Simulation summary

AgCd2AlS4 (I-42m, No. 121) by PBEsol -> lowest optical phonon at the zone centre (negative if imaginary) 42.54 cm⁻¹
Sc3SiSe2 (C2/c, No. 15), (010) facet, 11.4 Å film by r2SCAN -> surface energy 1.57 J/m²
Hf4C2AsS (P-6m2, No. 187), point defect Si_As, 1 in 4 by HISS -> density of states within about 0.4 eV of the Fermi level 0.263 states/eV per atom
bismuth orthosilicate (I-43d, No. 220), point defect Zn_Bi, 1 in 8 by HSE06 -> theoretical widest gap near the Fermi level 5.036 eV, theoretical gap between filled and empty levels 0.000 eV, net spin moment of the cell 1 μB, largest spin moment on one atom 0.067 μB [measured: undoped Bi4Si3O12 (I-43d): optical gap 4.35 eV (single crystal, transmission cut-off wavelength)]